1. iron thallium selenide Fe₂TlSe₂ (I4/mmm), Co_Fe, 1 in 10: MACE-MPA-0 (machine-learned potential) substitution energy -0.07 eV
2. beryllium cadmium oxide BeCd₃O₄ (Pmn2₁), Bi_Cd (site 2 of 2), 1 in 12: MS-B86bl (remark: doubtful: it includes the strain energy of another functional's geometry) substitution energy 0.78 eV
3. FeGa4Al (I4/mcm), Cd substituting for Al, 1 in 4: DFT-PBEsol density of states within about 0.4 eV of the Fermi level 0.598 states/eV per atom, spin polarisation near the Fermi level -17.92 %, net spin moment of the cell 2.21 μB, largest spin moment on one atom 0.758 μB
4. calcium lead telluride CaPb₂Te₃, thin (010)-oriented layer, about 10 Å thick, with Ba for the outermost Ca: DFT-r2SCAN electron affinity 2.95 eV
5. platinum bismuth selenide Pt₂BiSe₃ (R3̄m), Pb_Bi, 1 in 4: rev-vdW-DF2 (remark: doubtful: it includes the strain energy of another functional's geometry) substitution energy -0.33 eV
6. silver gold indium oxide Ag₃AuIn₄O₈ (R3̄m): OFR2 mean electron mass 0.65 electron masses
7. Al3Ga2N3As2 (C2): MS-PBEl (remark: doubtful) hole mass (harmonic mean over directions) 2.185 m_e
8. zirconium tin selenide ZrSnSe₄, Sc_Zr in a sheet, 1 in 4: DFT-r2SCAN lattice constant a 6.597 Å, lattice constant b 7.659 Å, height between the outermost atoms 3.227 Å, mean distance from the doped site to its 6 nearest neighbours 2.722 Å, change in area per atom -1.262 %
9. AgGaTe₂ (silver gallium telluride) (R3m), (112̄0) surface plane, 11.1 Å film: DFT-r2SCAN calculated smallest direct gap 0.457 eV [lab value: bulk AgGaTe2 (chalcopyrite, I-42d): band gap 1.32 eV (direct)]
10. Rb₄K₂AsP (C2/m): MACE-MPA-0 (machine-learned potential) energy of formation -0.24 eV per atom
11. cotunnite hafnium oxide (Pnma), Mn_Hf, 1 in 8: PBEsol+DMFT largest lasting moment of a d shell in the paramagnet 3.025 μB, largest instantaneous moment of a d shell 3.226 μB
12. Ni₃Co₂Pt intermetallic (Pm): BEEF-vdW (remark: doubtful: it includes the strain energy of another functional's geometry) energy of mixing from NiPt and NiCo in the P2/m structure 6.712 meV/atom
13. beta-cristobalite silica (I4̄2d), Ir_Si, 25% Ir: DFT-PBEsol (remark: doubtful) calculated widest gap near the Fermi level 1.647 eV [lab value: undoped SiO2 (phase not stated): band gap 8.8 eV]
14. hafnium zinc indium nitride Hf₄ZnInN₂ (P6̄m2), neutral Zn_In, 32-atom cell, from the pure elements: MACE-MPA-0 (machine-learned potential) defect formation energy 0.06 eV
15. YSc5C2 (C2/m): PET-OMAD-S (machine-learned potential) shear modulus (Hill average) 41.41 GPa, Young's modulus (Hill average) 102.8 GPa, highest zone-centre vibration of the computed cell 515.3 cm⁻¹, energy of mixing from Y3C and Sc3C in the Immm structure 21.92 meV/atom, Poisson's ratio (Hill average) 0.241, longitudinal speed of sound in a polycrystal 5.847 km/s
16. LiAg₂PSe₄ (I4̄2m): rMGGAC onset of strong absorption (10 per μm) 2.535 eV, reflectance at 589 nm 22.38 %, refractive index at 589 nm 2.791, extinction coefficient at 589 nm 0.112, refractive index at 193 nm 1.978, extinction coefficient at 193 nm 1.240
17. inverse spinel cobalt orthotitanate (Imma), neutral Ti_Co (4-fold site), 28-atom cell, from the pure elements: DFT-HSE06 (remark: not the ground state; doubtful: it includes the strain energy of another functional's geometry) defect formation energy -2.33 eV
18. Nb₂Ru₃Al intermetallic (P4/mmm), neutral V_Ru (8-fold site), 24-atom cell: DFT-PBEsol density of states within about 0.4 eV of the Fermi level 0.543 states/eV per atom
19. HfZrSbAs (P6₃mc), Ti_Zr, 1 in 8: DFT-r2SCAN lattice constant a 3.909 Å, lattice constant c 13.21 Å, mean distance from the doped site to its 6 nearest neighbours 2.756 Å, change in volume per atom -0.815 %
20. Hf₆CN (P3̄1c), neutral Hᵢ, 32-atom cell, from the pure elements: rev-vdW-DF2 (remark: doubtful: it includes the strain energy of another functional's geometry) defect formation energy -0.71 eV
21. copper iron antimonide CuFeSb (R3m): DFT-r2SCAN net moment 0.93 μB per atom [lab value: CuFeSb (P4/nmm): saturation moment per atom 0.5667 μB (polycrystal, 2 K, SQUID magnetometry)]
22. V₂RhPd₂ intermetallic (I4/mmm), (101) surface plane, 8.0 Å film: DFT-r2SCAN (remark: doubtful) surface energy 2.30 J/m²
23. cadmium mercury zinc sulfide CdHg₃Zn₄S₈ (P3m1), neutral V_Zn (site 4 of 4), 48-atom cell, from the pure elements: r2SCAN+D4 (remark: doubtful: it includes the strain energy of another functional's geometry) defect formation energy 4.23 eV
24. titanium iridium silicide TiIrSi (P31m), W_Ti, 1 in 9: DFT-HSE06 density of states within about 0.4 eV of the Fermi level 0.317 states/eV per atom
25. platinum palladium cobalt silicide Pt₃PdCo₂Si₆ (Pmm2): DFT-PBEsol transverse speed of sound in a polycrystal 2.780 km/s, elastic Debye temperature 392.9 K
26. titanium tantalum silicide Ti₂TaSi₆ (C222), (001) surface plane, 19.6 Å film: HSE03 density of states within about 0.2 eV of the Fermi level 0.349 states/eV per atom
27. Ni3Sn2 (C2/m), As substituting for Sn (6-fold site), 1 in 12: DFT-HSE06 substitution energy 0.09 eV
28. Ca₂Zn₇In intermetallic (C222), Li_Zn (site 3 of 5), 1 in 21: r2SCAN+D3(BJ) substitution energy -0.06 eV
29. Sr2PtPd3Si4 (C222), neutral Pd vacancy (4-fold site), 30-atom cell, from the pure elements: SG4 (remark: doubtful: it includes the strain energy of another functional's geometry) defect formation energy 2.12 eV
30. manganese iron germanide MnFeGe (Pmmn), Os_Fe, 1 in 8: PET-OMat-S (machine-learned potential) substitution energy 0.85 eV
31. antifluorite potassium polonide (111), 19.1 Å film: HSE12 calculated smallest direct gap 2.566 eV
32. scandium nickel carbide Sc₃NiC₄ (Immm): WC (remark: doubtful: it includes the strain energy of another functional's geometry) energy of formation -0.57 eV per atom